AlSiTe (R-3m)
functional: r2SCAN+rVV10
hydrostatic pressure coefficient of the energy gap: -140 meV/GPa
calculated hydrostatic deformation potential of the gap (dE_g/dlnV): 4.22 eV
bulk modulus of elasticity: 30.1 GPa

CH4LiN3 (P2_1/c, #14)
functional: r2SCAN+rVV10
hydrostatic pressure coefficient of the energy gap: 136 meV/GPa
calculated hydrostatic deformation potential of the gap (dE_g/dlnV): -4.43 eV
calculated slope of the minimum direct gap vs. ln(V/V0): -4.87 eV
bulk modulus of elasticity: 32.6 GPa

C8H12MnN2O4S (Pmc2_1, #26)
functional: r2SCAN+rVV10
hydrostatic pressure coefficient of the energy gap: -159 meV/GPa
calculated hydrostatic deformation potential of the gap (dE_g/dlnV): 4.39 eV
slope of ln(magnetic moment) vs. ln(volume): 0.01
bulk modulus of elasticity: 27.6 GPa

Rb2Al2Si3O10 (Fdd2, #43)
functional: DFT-r2SCAN
hydrostatic pressure coefficient of the energy gap: 221 meV/GPa
calculated hydrostatic deformation potential of the gap (dE_g/dlnV): -6.53 eV
calculated slope of the minimum direct gap vs. ln(V/V0): -6.53 eV
bulk modulus of elasticity: 29.6 GPa

Na2B12H12 (P2_1/c, #14)
functional: DFT-r2SCAN
hydrostatic pressure coefficient of the energy gap: 158 meV/GPa
calculated hydrostatic deformation potential of the gap (dE_g/dlnV): -2.00 eV
calculated slope of the minimum direct gap vs. ln(V/V0): -2.14 eV
bulk modulus of elasticity: 12.7 GPa

Ho2O2S (P-3m1, #164)
functional: DFT-r2SCAN
remark: 4f levels left out
hydrostatic pressure coefficient of the energy gap: 17.3 meV/GPa
calculated hydrostatic deformation potential of the gap (dE_g/dlnV): -2.33 eV
calculated slope of the minimum direct gap vs. ln(V/V0): -3.38 eV
bulk modulus of elasticity: 134 GPa

MgGaAlO4 (Imma, #74)
functional: DFT-r2SCAN
hydrostatic pressure coefficient of the energy gap: 41.4 meV/GPa
calculated hydrostatic deformation potential of the gap (dE_g/dlnV): -8.42 eV
calculated slope of the minimum direct gap vs. ln(V/V0): -8.37 eV
bulk modulus of elasticity: 204 GPa

Ga2S3 (C2/m, #12)
functional: r2SCAN+rVV10
hydrostatic pressure coefficient of the energy gap: 9.0 meV/GPa
calculated hydrostatic deformation potential of the gap (dE_g/dlnV): -0.25 eV
calculated slope of the minimum direct gap vs. ln(V/V0): -0.57 eV
bulk modulus of elasticity: 27.9 GPa
experiment: Ga2S3 (Cc): bulk modulus = 47 GPa (powder, high-pressure X-ray diffraction)

BiCuP2Se6 (R-3, #148)
functional: r2SCAN+rVV10
hydrostatic pressure coefficient of the energy gap: -2.1 meV/GPa
calculated hydrostatic deformation potential of the gap (dE_g/dlnV): 0.05 eV
calculated slope of the minimum direct gap vs. ln(V/V0): -0.88 eV
bulk modulus of elasticity: 23.7 GPa

PbZrO3 (I4/mcm, #140)
functional: DFT-r2SCAN
hydrostatic pressure coefficient of the energy gap: -7.7 meV/GPa
calculated hydrostatic deformation potential of the gap (dE_g/dlnV): 1.26 eV
calculated slope of the minimum direct gap vs. ln(V/V0): 0.59 eV
bulk modulus of elasticity: 163 GPa
experiment: PbZrO3 (Pbam): bulk modulus = 102 GPa

La2HfN2Se2 (I4/mmm, #139)
functional: DFT-r2SCAN
hydrostatic pressure coefficient of the energy gap: -17.8 meV/GPa
calculated hydrostatic deformation potential of the gap (dE_g/dlnV): 1.68 eV
calculated slope of the minimum direct gap vs. ln(V/V0): 1.68 eV
bulk modulus of elasticity: 94.5 GPa

C6H10N2S2 (C2/c, #15)
functional: r2SCAN+rVV10
hydrostatic pressure coefficient of the energy gap: -103 meV/GPa
calculated hydrostatic deformation potential of the gap (dE_g/dlnV): 1.38 eV
calculated slope of the minimum direct gap vs. ln(V/V0): 1.15 eV
bulk modulus of elasticity: 13.5 GPa

Tutton salt Tl2Mn(SeO4)2·6H2O
functional: r2SCAN+U
hydrostatic pressure coefficient of the energy gap: -70.4 meV/GPa
calculated hydrostatic deformation potential of the gap (dE_g/dlnV): 1.66 eV
calculated slope of the minimum direct gap vs. ln(V/V0): 1.66 eV
slope of ln(magnetic moment) vs. ln(volume): 0.00
bulk modulus of elasticity: 23.6 GPa

Ba2FeMoO6 (Immm, #71)
functional: r2SCAN+U
hydrostatic pressure coefficient of the energy gap: -37.1 meV/GPa
calculated hydrostatic deformation potential of the gap (dE_g/dlnV): 5.07 eV
calculated slope of the minimum direct gap vs. ln(V/V0): 5.07 eV
slope of ln(magnetic moment) vs. ln(volume): -0.13
bulk modulus of elasticity: 137 GPa
experiment: Ba2FeMoO6 (tetragonal double perovskite, I4/mmm): bulk modulus = 190 GPa (290 K, equation-of-state fit to 4.7 GPa, pressure derivative 4, high-pressure neutron diffraction)

BaAg4S3 (Cmcm, #63)
functional: DFT-r2SCAN
hydrostatic pressure coefficient of the energy gap: 1.4 meV/GPa
calculated hydrostatic deformation potential of the gap (dE_g/dlnV): -0.07 eV
calculated slope of the minimum direct gap vs. ln(V/V0): -0.07 eV
bulk modulus of elasticity: 49.6 GPa

La2PdS3 (C2/c, #15)
functional: r2SCAN+rVV10
hydrostatic pressure coefficient of the energy gap: 30.0 meV/GPa
calculated hydrostatic deformation potential of the gap (dE_g/dlnV): -1.77 eV
calculated slope of the minimum direct gap vs. ln(V/V0): -1.77 eV
bulk modulus of elasticity: 58.9 GPa

Bi5CuS8 (F-43m)
functional: r2SCAN+rVV10
hydrostatic pressure coefficient of the energy gap: -12.7 meV/GPa
calculated hydrostatic deformation potential of the gap (dE_g/dlnV): 0.79 eV
calculated slope of the minimum direct gap vs. ln(V/V0): 0.43 eV
bulk modulus of elasticity: 62.3 GPa

C14H11LiO4 (P-1)
functional: r2SCAN+rVV10
hydrostatic pressure coefficient of the energy gap: -156 meV/GPa
calculated hydrostatic deformation potential of the gap (dE_g/dlnV): 1.77 eV
calculated slope of the minimum direct gap vs. ln(V/V0): 1.58 eV
bulk modulus of elasticity: 11.3 GPa

C9H11NO3S (P2_1/m, #11)
functional: r2SCAN+rVV10
hydrostatic pressure coefficient of the energy gap: -26.2 meV/GPa
calculated hydrostatic deformation potential of the gap (dE_g/dlnV): 0.31 eV
calculated slope of the minimum direct gap vs. ln(V/V0): 0.23 eV
bulk modulus of elasticity: 11.9 GPa

Na3PaF8 (I4/mmm, #139)
functional: DFT-r2SCAN
hydrostatic pressure coefficient of the energy gap: 25.2 meV/GPa
calculated hydrostatic deformation potential of the gap (dE_g/dlnV): -1.24 eV
calculated slope of the minimum direct gap vs. ln(V/V0): -1.27 eV
bulk modulus of elasticity: 49.1 GPa

Y4Ti3SnO14 (R-3m, #166)
functional: DFT-r2SCAN
hydrostatic pressure coefficient of the energy gap: 8.7 meV/GPa
calculated hydrostatic deformation potential of the gap (dE_g/dlnV): -1.73 eV
calculated slope of the minimum direct gap vs. ln(V/V0): -1.28 eV
bulk modulus of elasticity: 198 GPa

Sr2NbVO6 (I4/m, #87)
functional: r2SCAN+U
hydrostatic pressure coefficient of the energy gap: -15.8 meV/GPa
calculated hydrostatic deformation potential of the gap (dE_g/dlnV): 2.70 eV
calculated slope of the minimum direct gap vs. ln(V/V0): 2.05 eV
slope of ln(magnetic moment) vs. ln(volume): 0.37
bulk modulus of elasticity: 170 GPa

CaAgF4 (I4/mcm, #140)
functional: DFT-r2SCAN
hydrostatic pressure coefficient of the energy gap: 5.2 meV/GPa
calculated hydrostatic deformation potential of the gap (dE_g/dlnV): -0.42 eV
calculated slope of the minimum direct gap vs. ln(V/V0): -0.39 eV
slope of ln(magnetic moment) vs. ln(volume): 0.06
bulk modulus of elasticity: 80.5 GPa

Ba2CaS3 (P-3m1, #164)
functional: r2SCAN+rVV10
hydrostatic pressure coefficient of the energy gap: -38.9 meV/GPa
calculated hydrostatic deformation potential of the gap (dE_g/dlnV): 1.97 eV
calculated slope of the minimum direct gap vs. ln(V/V0): 2.12 eV
bulk modulus of elasticity: 50.7 GPa

RbCrF6 (R-3, #148)
functional: r2SCAN+U
hydrostatic pressure coefficient of the energy gap: -32.6 meV/GPa
calculated hydrostatic deformation potential of the gap (dE_g/dlnV): 0.58 eV
calculated slope of the minimum direct gap vs. ln(V/V0): 0.55 eV
slope of ln(magnetic moment) vs. ln(volume): 0.00
bulk modulus of elasticity: 17.8 GPa

K2HfTeO6 (Fm-3m)
functional: DFT-r2SCAN
hydrostatic pressure coefficient of the energy gap: 64.2 meV/GPa
calculated hydrostatic deformation potential of the gap (dE_g/dlnV): -11.2 eV
calculated slope of the minimum direct gap vs. ln(V/V0): -11.3 eV
bulk modulus of elasticity: 175 GPa

Ca5Sb2Te2 (Cmce, #64)
functional: r2SCAN+rVV10
hydrostatic pressure coefficient of the energy gap: -93.2 meV/GPa
calculated hydrostatic deformation potential of the gap (dE_g/dlnV): 3.65 eV
calculated slope of the minimum direct gap vs. ln(V/V0): 3.65 eV
bulk modulus of elasticity: 39.1 GPa

Rb3Y2ScS6 (C2/m)
functional: r2SCAN+rVV10
hydrostatic pressure coefficient of the energy gap: -34.7 meV/GPa
calculated hydrostatic deformation potential of the gap (dE_g/dlnV): 1.75 eV
calculated slope of the minimum direct gap vs. ln(V/V0): 0.53 eV
bulk modulus of elasticity: 50.4 GPa

YAgTe2 (P-42_1m, #113)
functional: r2SCAN+rVV10
hydrostatic pressure coefficient of the energy gap: -24.9 meV/GPa
calculated hydrostatic deformation potential of the gap (dE_g/dlnV): 1.18 eV
calculated slope of the minimum direct gap vs. ln(V/V0): 1.08 eV
bulk modulus of elasticity: 47.2 GPa

ordered Cs0.5K0.5YbP (P4mm, #99)
functional: r2SCAN+rVV10
hydrostatic pressure coefficient of the energy gap: -28.2 meV/GPa
calculated hydrostatic deformation potential of the gap (dE_g/dlnV): 0.73 eV
calculated slope of the minimum direct gap vs. ln(V/V0): 0.72 eV
bulk modulus of elasticity: 25.8 GPa

MnPtF6 (R-3, #148)
functional: r2SCAN+U
hydrostatic pressure coefficient of the energy gap: -36.9 meV/GPa
calculated hydrostatic deformation potential of the gap (dE_g/dlnV): 0.95 eV
calculated slope of the minimum direct gap vs. ln(V/V0): 0.49 eV
slope of ln(magnetic moment) vs. ln(volume): 0.00
bulk modulus of elasticity: 25.9 GPa

AgInF4 (P21/c)
functional: DFT-r2SCAN
hydrostatic pressure coefficient of the energy gap: -51.3 meV/GPa
calculated hydrostatic deformation potential of the gap (dE_g/dlnV): 2.31 eV
calculated slope of the minimum direct gap vs. ln(V/V0): 2.31 eV
bulk modulus of elasticity: 45.0 GPa